Simulation summary

Crystal; Symmetry; System; experimental value; Functional; Remark; Result
lanthanum yttrium aluminum oxide LaYAl2O6; P-3m1, no. 164; -; -; revTPSS; -; cell volume per atom 12.7 Å³ per atom
InVN2Cl2; Cm; -3% biaxial strain in the (100) plane; -; PBE+D3(BJ); -; cell volume per atom 18.0 Å³ per atom
IrNi3GeSi3; Pm, no. 6; -; -; PBE; -; density of states within about 0.2 eV of the Fermi energy 0.274 states/eV per atom
AgAuB2C2; P-3m1, no. 164; -3% biaxial strain in the (0001) plane; -; rev-vdW-DF2; -; "density of states within about 0.2 eV of the Fermi energy 0.246 states/eV per atom; strain-induced change in total energy 43.32 meV/atom; direction-averaged in-plane stress σip (positive for tension) -22.01 GPa"
B2 MgAg; Pm-3m, no. 221; -; C11 84 GPa (B2, single crystal, 298 K), C12 56 GPa (B2, single crystal, 298 K); PBE; -; "density of states within about 0.2 eV of the Fermi energy 0.288 states/eV per atom; ⟨vF⟩ 12.63 10⁵ m/s; VRH shear modulus G 28.71 GPa; Hill Young's modulus EH 74.95 GPa; single-crystal elastic constant C11 81.16 GPa; single-crystal elastic constant C12 55.53 GPa"
indium gallium phosphide InGa2P3; P63mc, no. 186; on the lattice of InGa2As3; -; PET-OMat-S (machine-learned potential); -; "single-crystal elastic constant C44 31.82 GPa; ν_VRH 0.117; aggregate compressional wave velocity VP 4.690 km/s; isotropic aggregate VS 3.088 km/s; Debye temperature from elastic wave velocities 340.8 K"
Hg2SSe; P3m1; -2.4% biaxial strain in the (0001) plane; -; PBEsol; -; cell volume per atom 26.6 Å³ per atom
InGa3Se3S; P3m1; -; -; PBE+D3(BJ); -; cell volume per atom 24.6 Å³ per atom
BaHfO2S; P4/mmm, no. 123; -; -; RPBE; -; E_form -2.71 eV/atom
LiAgIn2Te4; I-4; -; -; PBE+D3; -; cell volume per atom 33.1 Å³ per atom
Cd2ZnSeTe2; P3m1, no. 156; +0.8% biaxial strain in the (10-10) plane; -; PBEsol; -; "lattice parameter c 21.81 angstrom; mass density 5.702 g/cm3; mean nearest-neighbor separation 2.650 angstrom; shortest Cd nearest-neighbour distance 2.639 angstrom; maximum first-shell bond length around cadmium 2.820 angstrom; εzz (z normal to the (10-10) plane) -0.813 %"
wurtzite BeO; P63mc; -; formation enthalpy -598.7 kJ/mol (bromellite, 298 K); MACE-MPA-0+D3(BJ) (machine-learned potential); -; E_form -2.91 eV/atom
α-cristobalite SiO2; P41212; -; volume 14.11 Å³/atom (10 K, diffraction); PBE; -; cell volume per atom 15.3 Å³ per atom
Mn-Fe-Pd-Ni compound Mn3FePd3Ni; Imm2, no. 44; -; -; PET-OMat-S (machine-learned potential); not the ground state; "VRH shear modulus G 52.76 GPa; Hill Young's modulus EH 139.4 GPa"
magnesium zinc oxide Mg5ZnO6; C2/m, no. 12; +2% biaxial strain in the (001) plane; -; PBE; -; "maximum first-shell bond length around zinc 2.200 angstrom; εzz (z normal to the (001) plane) -0.880 %"
Li12Sc4SO11; Amm2; -; -; r2SCAN+rVV10; -; cell volume per atom 11.6 Å³ per atom
ordered Sn0.5Si0.5O2; Cmmm, no. 65; +2% biaxial strain in the (001) plane; -; rigid-ion Morse (force field); -; cell volume per atom 10.3 Å³ per atom
Li5TaO5; C2/m; -; -; PET-MAD-S 1.6 (machine-learned potential); -; cell volume per atom 9.7 Å³ per atom
Na4Cr3Mn3O12; F222; -; -; PBE+U; -; E_form -1.90 eV/atom
barium tin titanium oxide Ba2SnTiO6; Pmm2, no. 25; -; -; PBE; without LO-TO splitting; ω_max(Γ) 648 cm⁻¹
Al3PAs2; Imm2, no. 44; -; -; PBEsol; -; E_form -0.48 eV/atom
ordered Hf0.5Zr0.5WP2; Pmm2, no. 25; -1.5% biaxial strain in the (010) plane; -; SCAN; doubtful; density of states within about 0.2 eV of the Fermi energy 0.114 states/eV per atom
W-Ga compound WGa3; I4/mmm, no. 139; -; -; PET-MAD-S 1.6 (machine-learned potential); without LO-TO splitting; ω_max(Γ) 213 cm⁻¹
In2ScAlN4; Pm; +2% biaxial strain in the (100) plane; -; PBEsol; -; cell volume per atom 14.2 Å³ per atom